First-principles data

formula, symmetry, method, V/N [Å3/atom], experimental value
K₅AuO₂Te, "P4/mmm, #123", MACE-MPA-0 (machine-learned potential), 30.7, -
LaAuAl₆, "P4/mmm, #123", PET-OMAD-S (machine-learned potential), 19.7, -
ZrCuGa, "Pnma, #62", DFT (PBEsol), 16.0, -
LiMnPt₂Sn₂, "P4̄m2, #115", HSE12s, 20.1, -
FeCoSi, "Pnma, #62", r2SCAN meta-GGA, 11.0, -
CrFe₂Al, "P4/mmm, #123", DFT (PBEsol), 10.9, -
ordered Cs₀.₅Rb₀.₅Na₂As₀.₂₅P₀.₇₅, "Fmm2, #42", r2SCAN meta-GGA, 31.4, -
Co3Al4, R3m, DFT (PBEsol), 12.8, -
Mo₂IrCo, "P4/mmm, #123", DFT (PBEsol), 13.6, -
scheelite-type HfGeO₄, -, r²SCAN+rVV10, 10.3, volume 10.34 Å³/atom (diffraction)
CaCu2Au2Al8, C2/m, DFT (PBEsol), 16.1, -
In₃Te₂SeS, "P1̄, #2", DFT (PBEsol), 26.7, -
Nb₃Ru₃GeSi₂, "P6̄2m, #189", N12, 14.8, -
ScZr2Al3, Imma, DFT (PBEsol), 18.8, -
Cu₂P, "P4/nmm, #129", DFT (PBEsol), 12.6, -
o-SiP₂, "Pnma, #62", MACE-MPA-0+D3(BJ) (machine-learned potential), 19.2, SiP2 (Pa-3): volume 15.28 Å³/atom (diffraction)